First-principles data

According to r2SCAN meta-GGA, BaMg2PtCu (P4/nmm) has an E_f of -0.44 eV per atom. At the r2SCAN+D4 level, 1T-VS2 (P-3m1) shows an E_f of -1.04 eV per atom. At the r2SCAN+rVV10 level, LiTlBaMg(PO4)2(SO4) (P-3) shows an E_f of -2.35 eV per atom. At the r2SCAN meta-GGA level, BiAlF6 (R-3) shows an E_f of -3.19 eV per atom. According to r2SCAN meta-GGA, TlSrO2 (R-3m) has an E_f of -1.71 eV per atom. At the r2SCAN meta-GGA level, Ga31ZrO48 (Cm) shows an E_f of -2.10 eV per atom. At the HSE06 hybrid DFT level, Ga4Sn3O12 (C2/m) shows an E_f of -1.82 eV per atom. Experiment gives Cu2GeS3 (Cc) a formation enthalpy of -213.7 kJ/mol (298 K, EMF with Cu4RbCl3I2 solid electrolyte). According to HSEsol, monoclinic Cu2GeS3 has an E_f of -0.46 eV per atom.